DFT results

At the r2SCAN+rVV10 level, TlCdBr₃ (space group Cmcm) shows a density ρ of 6.25 g/cm3, an energy above the convex hull of competing phases of 11 meV per atom and a cohesive energy (E_coh) of 2.65 eV per atom.
At the DFT (r2SCAN) level, Sc6AmO12 (space group R-3) shows a total magnetic moment per atom of 0.16 μB/atom.
According to DFT (r2SCAN), Ca₂Ag₆Zn₁₁ (space group R3̄m) has a density ρ of 7.44 g/cm3, a cohesive energy (E_coh) of 2.16 eV per atom and a Fermi-level density of states of 0.33 per eV per atom.
According to DFT (r2SCAN), CaLaCuS₃ (space group Pmmn) has a cell volume per atom of 22.0 Å³ per atom.
In the lab, In0.25Ga0.75As (alloy, F-43m) shows a band gap of 1.18 eV (film, strained on GaAs, optical measurement). At the hybrid DFT (HSE06) level, famatinite In₀.₂₅Ga₀.₇₅As shows a computed minimum direct band gap of 0.99 eV.
At the DFT-PBE level, NdHfN2 (space group Fd-3m) shows a cell volume per atom of 14.1 Å³ per atom.
According to hybrid DFT (HSE06), BaPdO₂ (space group Cmcm) has a heat of formation of -1.66 eV per atom.
According to DFT (r2SCAN), Ca₂MnO₃ (space group Fddd) has a computed VBM–CBM gap of 2.73 eV.
At the r2SCAN+rVV10 level, PdTeS (space group P1̄) shows a total magnetic moment per atom of 0.00 μB/atom.
According to DFT (r2SCAN), Mg₇Pd (space group P2₁/m) has a heat of formation of -0.16 eV per atom.
At the DFT-PBEsol level, Sm₇Tl₆Si₂ (space group Cmmm) shows a Hubbard-I promotion energy of an f electron into empty conduction states of 5.6 eV.
At the PBEsol, quasi-harmonic to first order level, CoAl3O6 (space group R3) shows a PBEsol coefficient of linear thermal expansion (CLTE) at room temperature, averaged over the three axes of 5.6 10⁻⁶/K, a PBEsol mean coefficient of linear thermal expansion (CLTE) between 300 and 1000 K of 7.6 10⁻⁶/K and a thermodynamic Gruneisen parameter γ_th from PBEsol at room temperature of 1.26.
According to hybrid DFT (HSE06), KNaSeS (space group P63mc) has a computed minimum direct band gap of 1.86 eV.
According to r2SCAN+U, Ba₁₀LaVO₁₃ (space group P4mm) has a total magnetic moment per atom of 0.00 μB/atom.
At the DFT (r2SCAN) level, Li₃EuBi₂ (space group P3̄m1) shows a maximum magnetic moment on an individual atom of 6.77 μB, a volume magnetization μ_0M of 0.00 T, an absolute value of the spin polarization at E_F of 0.0 % and a lowest energy among non-FM spin configurations, referenced to FM of -12 meV per magnetic atom.
Experimentally, FeCl2 (R-3m) has a volume of 21.91 Å³/atom (diffraction). According to r2SCAN+rVV10, 1T-iron dichloride has a cell volume per atom of 21.1 Å³ per atom.